Calculated properties

compound, symmetry, case, method, average volume per atom [Å3/atom], expt.
tetragonal Cs2CdCl2Br2, I4/mmm, -, r²SCAN+D3(BJ), 35.2, -
cubic TaIrCo4, F-43m, -, r2SCAN meta-GGA, 12.3, -
trigonal Al6P3As2Sb, P3m1, -, DFT (PBEsol), 22.5, -
cubic CuO, F-43m, -, r2SCAN meta-GGA, 11.2, CuO (C2/c): volume 10.13 Å³/atom (diffraction)
hexagonal HgWN2, P6_3/mmc, -, DFT (PBEsol), 12.7, -
monoclinic Na2ScAsS4, P2/m, -, DFT-LDA, 19.1, -
cubic BeO, F-43m, +2% biaxial strain in the (110) plane, MS2, 7.0, unstrained BeO (P63mc): volume 6.90 Å³/atom (diffraction)
tetragonal Zr3Ni2Ga, P4/mmm, -, DFT (PBEsol), 16.7, -